HSE06 run on Cu3NbTe2Se2 [Cmm2] finished: calculated band gap E_g = 1.7 eV
r²SCAN run on hcp Ni [P63/mmc] finished: calculated band gap E_g = 0.0 eV [experimental value: Ni (Fm-3m): band gap 0 eV (a metal, no gap)]
r²SCAN run on Ag₂GeTe₃ [Cc, no. 9] finished: calculated band gap E_g = 0.1 eV [experimental value: Ag2GeTe3 (phase not stated): band gap 0.25 eV (existence of the compound disputed)]
HSE06 run on CuInGeSe₄ [I4̄, no. 82] finished: calculated band gap E_g = 1.7 eV [experimental value: CuInGeSe4 (tetragonal): band gap 1.26 eV]
r²SCAN run on Nb₂AuAl₃ [P6₃/mmc, no. 194] finished: calculated band gap E_g = 0.0 eV
HSE06 run on Mg₂CdZnS₄ [Pmn2₁, no. 31] finished: calculated band gap E_g = 3.5 eV
r2SCAN+rVV10 run on AuBi₂ [I4/mmm, no. 139] finished: calculated band gap E_g = 0.0 eV
r2SCANh run on Li₃Nb₇O₁₉ [P6₃/m, no. 176] finished: calculated band gap E_g = 3.4 eV
HSE06 run on caesium fluorochromate (CsCrO₃F) [Cc, no. 9] finished: calculated band gap E_g = 4.4 eV
HSE06 run on BaGe₇P₁₂ [R3̄, no. 148] finished: calculated band gap E_g = 1.6 eV [experimental value: band gap 1.6 eV (powder, diffuse reflectance)]
DD-RSH-CAM with spin-orbit coupling run on Cu2CdSiSe4 [I-42m] finished: calculated band gap E_g = 1.9 eV
r²SCAN run on Mg₂CdZn₂Te₅ [C2, no. 5] finished: calculated band gap E_g = 2.1 eV